First-principles data

Crystal & Symmetry & System & experimental value & Theory & Remark & Theoretical E_gap [eV] \\
\hline
Ti4SnN2O & P-6m2 & - & - & DFT-LDA & - & 0.0 \\
SrLaScSnO6 & R3 & - & - & HSE06 hybrid DFT & - & 6.1 \\
Mo4S2Te5Se & Pm & - & - & HSE06 hybrid DFT & - & 1.1 \\
BaSrZnP2(100) & Cmc2_1 & 6.4 Å thick film & - & HSE06 hybrid DFT & - & 1.7 \\
KRuO3(010) & P2_1/c & 8.2 Å thick film & - & N12-SX & doubtful: the cells may be in different spin or electronic states, so their differences needn't come from the stated change & 2.3 \\
Ca3PdNi(010) & P2_1/m & 8.3 Å thick film & - & optB88-vdW & - & 0.0 \\
TiSe2 & P6_3/mmc & freestanding sheet, 3-layer stack & TiSe2 (single layer, (1x1) normal phase, P-3m1): band gap = 0.1 eV (monolayer, film, 300 K, ARPES) & r2SCAN+D3(BJ) & - & 0.0 \\
Ti3Mo2(0001) & R-3m & 13.7 Å thick film & - & HSE06 hybrid DFT & - & 0.0 \\
ScBiO3(010) & P2_1/c & 11.1 Å thick film & - & HSE06 hybrid DFT & - & 3.2 \\
Hf2S3Te & Pm & sheet, 1 layer & - & HLE17 & - & 0.3 \\
Sc3O & P6322 & (11-20) surface, 13.9 Å film & - & DFT (PBEsol) & - & 0.0 \\
CrPd3Au(110) & C2/c & 8.6 Å thick film & - & DFT (PBEsol) & not the ground state & 0.0 \\
ScHfIrCu(110) & F-43m & 9.1 Å thick film & - & HSE06 hybrid DFT & - & 0.0 \\
MgInVCl6(11-20) & P312 & 9.5 Å thick film & - & DFT (PBEsol) & - & 0.0 \\
Co8Ni2Pt & C2/m & - & - & PBEsol+DMFT & - & 0.0 \\
Co3Zn & R-3m & - & - & HSEsol & - & 0.0 \\